Computed values

formula  space group  system  method  remark  result  measured
InAs  -  slab model of the (110) surface, ~9 Å thick, outermost As replaced by Sb  LAK  -  calculated minimum direct band gap 1.062 eV  -
YOI  P4/nmm  -  SevenNet-l3i5+D3(BJ) (machine-learned potential)  -  formation enthalpy -2.9 eV/atom  -
RbAgHfTe3  P2_1/m  (010) slab, t_film = 8.3 Å  DFT (LDA)  doubtful: it includes the strain energy of another functional's geometry  surface energy σ 0.5 J m⁻²  -
Fe2PtPd  Pmmm  -  PW91  -  magnetization M 1.6 μ_B/atom  -
MoSi3C4  P3m1  Mo_Si^{0} defect (site 2 of 3), 32 atoms per supercell  DFT-PBE  -  average nearest-neighbor outward relaxation at the defect site 0.085 Å; largest displacement of a host atom 0.098 Å  -
hexagonal close-packed Al  -  -  EAM (force field)  -  mean atomic volume 17 Å³ per atom  Al (Fm-3m): volume = 16.60 Å³/atom (diffraction)
PbSnSSe  R3m  -  DFT-PBEsol  -  lowest optical-branch frequency at the BZ center (negative for an imaginary mode) 43.10 1/cm  -
InGaS2  P6_3mc  -  DFT (LDA)  -  hole eff. mass (directional harmonic avg.) 0.266 m₀; Hill-averaged shear modulus GH 20.61 GPa; polycrystalline Young's modulus (Hill) 52.06 GPa; elastic constant C11 99.87 GPa; elastic constant C12 30.35 GPa  -
TaNb3N4  Imm2  neutral Nb vacancy (site 2 of 2), 32-atom cell, from the pure elements  PET-OMAD-S (machine-learned potential)  -  formation energy E_f 1.5 eV  -
Nb2CSn MAX phase  -  V_C^{0} defect, 32 atoms per supercell  SCAN  -  N(E) within ~0.4 eV of EF 0.476 states/eV per atom  -
Cd2SeSO8  Pm  V_Cd^{0} defect (site 2 of 2), 24 atoms per supercell  DFT-PBE  -  average nearest-neighbor outward relaxation at the defect site 0.082 Å; largest displacement of a host atom 0.240 Å  -
CrB-type NiB  -  Cu_Ni defect, with 8.33% copper  DFT-PBE  -  N(E) within ~0.4 eV of EF 0.349 states/eV per atom  -